Calculated properties

formula	symmetry	case	method	result	measured
AgCuCdSiS4	I-4	-	HISS+SOC	calculated Eg^dir 2.643 eV	-
YSO	Cmce, orthorhombic	on the lattice of LaSO	r²SCAN	calculated Eg^dir 2.159 eV	-
KAuSe2	P4/mbm, tetragonal	-3% biaxial strain in the (100) plane, other dimensions held	LDA	calculated Eg^dir 0.974 eV	-
BiSBr	P2_1/m, monoclinic	+0.8% biaxial strain in the (100) plane	HSE06+D3	calculated Eg^dir 2.597 eV; energy difference ΔE with respect to the unstrained lattice 0.520 meV/atom; average in-plane normal stress (+ tensile, − compressive) 0.256 GPa	BiSBr (Pnma): smallest direct gap 1.97 eV (nanostructure, diffuse reflectance)
LiHfIrGe	F-43m, cubic	+3% shear strain between [001] and [110]	LAK	calculated Eg^dir 1.870 eV	-
1T-SnSe2	-	+1% uniaxial strain along [0001]	LDA	calculated Eg^dir 0.989 eV	unstrained SnSe2 (CdI2 type (C6), P-3m1): smallest direct gap 1.62 eV (direct transition, optical absorption)
In2GaAlN4	P-42m	-3% biaxial strain in the (001) plane, other dimensions held	HSE	calculated Eg^dir 2.169 eV	-
Pb2HfSe4	I4/mmm, tetragonal	-	HSE	calculated Eg^dir 0.894 eV; direction-averaged hole mass mh (harmonic mean) 0.170 m_0	-